Simulation summary

Formula & Symmetry & System & Theory & Result & lab value \\
\hline
HoZn & Pm-3m & - & PBEsol, at 300 K with vibrations & volume at 300 K with vibrations by PBEsol 21.45 Å³ per atom & volume = 22.33 Å³/atom (diffraction) \\
scandium monoboride & P6$_3$/mmc, hexagonal & - & r²SCAN+rVV10 & theoretical band gap 0.0 eV & - \\
GeInTe & R-3m, rhombohedral & temperature: 600, doping: 20 & a constant relaxation time in r²SCAN with spin-orbit coupling & Seebeck coefficient with 10²⁰ electrons per cm³ at 600 K from the bands alone -39 μV/K; Seebeck coefficient with 10²⁰ holes per cm³ at 600 K from the bands alone 79 μV/K & - \\
Ga$_3$Lu & Pm-3m, cubic & - & r²SCAN, for the best-conducting or the mean polarisation & energy of the lowest plasmon for the best-conducting or the mean polarisation 14.59 eV & - \\